Calculated properties

[LDA] BN in Fmm2, #42: volume = 9 A^3/atom; vs experiment: BN (F-43m): volume 5.91 Å³/atom (diffraction)
[PBEsol] hexagonal NiSb: volume = 17 A^3/atom; vs experiment: volume 17.22 Å³/atom (diffraction)
[bond-order (force field)] zinc-blende ZnTe: volume = 27 A^3/atom; vs experiment: volume 28.22 Å³/atom (diffraction)
[Stillinger-Weber (force field)] HgZn2S2Te in P3m1: volume = 25 A^3/atom
[r²SCAN] Au in Fm-3m, #225: volume = 18 A^3/atom; vs experiment: volume 16.96 Å³/atom (diffraction)
[MACE-MPA-0 (machine-learned potential)] B11 AgTi in P4/nmm, #129, -1.5% (001) biaxial strain: volume = 17 A^3/atom; vs experiment: unstrained AgTi (P4/mmm): volume 17.17 Å³/atom (diffraction)
[r²SCAN] NiAs-type SnAu, +3% (11-20) biaxial strain: volume = 23 A^3/atom; vs experiment: unstrained SnAu (P63/mmc): volume 22.35 Å³/atom (diffraction)
[SevenNet-0 (machine-learned potential)] InNa2 in I4/mcm, #140: volume = 32 A^3/atom
[SCAN] Cr3V in Fm-3m, #225: volume = 12 A^3/atom
[PBEsol] AgPN2 in I-42d, #122: volume = 11 A^3/atom
[PBE+D3(BJ)] NaZnSb in P4/nmm, at 2 GPa: volume = 22 A^3/atom; vs experiment: NaZnSb (P4/nmm) at ambient pressure: volume 24.61 Å³/atom (diffraction)
[PBE] NbP in Cmcm, #63: volume = 15 A^3/atom
[PBE+D3(BJ)] B2NP in Cm, #8: volume = 10 A^3/atom
[LDA] hexagonal close-packed La: volume = 33 A^3/atom; vs experiment: La (Fm-3m): volume 37.13 Å³/atom (diffraction)
[LDA] chalcopyrite InAgTe2: volume = 32 A^3/atom; vs experiment: volume 33.02 Å³/atom (diffraction)
[PBE] hexagonal LaCl3: volume = 27 A^3/atom
[PET-OMAD-S (machine-learned potential)] ordered LiI0.75Cl0.25 in Pm-3m, #221: volume = 24 A^3/atom
[PBEsol] ZnPb2Te3 in P-3m1, #164: volume = 30 A^3/atom
[PBEsol] Sn2Ni3Te2 in R-3m, #166: volume = 19 A^3/atom
[r²SCAN] RhMoNbTi in F-43m, #216: volume = 16 A^3/atom
[PET-OMAD-S (machine-learned potential)] FeSc2 in I4/mcm, #140: volume = 18 A^3/atom
[r²SCAN] rock-salt TiN in Fm-3m: volume = 9 A^3/atom; vs experiment: volume 9.49 Å³/atom (diffraction)
[PET-OMat-S (machine-learned potential)] Zr2TaC3 in P-3m1: volume = 12 A^3/atom
[PBE] ScAlN2 in R3m: volume = 13 A^3/atom
[PBE] PbF2 in Fm-3m, #225, pressure: 10 GPa: volume = 16 A^3/atom; vs experiment: PbF2 (Fm-3m) at ambient pressure: volume 18.02 Å³/atom (diffraction)
[r²SCAN] Pb in Im-3m, #229: volume = 31 A^3/atom; vs experiment: Pb (Fm-3m): volume 30.33 Å³/atom (diffraction)
[r²SCAN] VTaSi in P3m1, #156: volume = 16 A^3/atom
[r²SCAN] ordered Mg0.5Zn0.5O in P3m1, #156, uniaxial [0001] strain of +3%: volume = 12 A^3/atom
[PBEsol] Ta3Sn in Pm-3n: volume = 18 A^3/atom; vs experiment: volume 18.36 Å³/atom (diffraction)
[RPBE] ordered Cd0.5Hg0.5Se in P3m1, #156: volume = 31 A^3/atom
[rev-vdW-DF2] CuAu-type BiNa: volume = 29 A^3/atom
[PET-OMat-S+D3(BJ) (machine-learned potential)] zinc-blende ZnSe, +2% (111) biaxial strain: volume = 23 A^3/atom; vs experiment: unstrained ZnSe (F-43m): volume 22.55 Å³/atom (diffraction)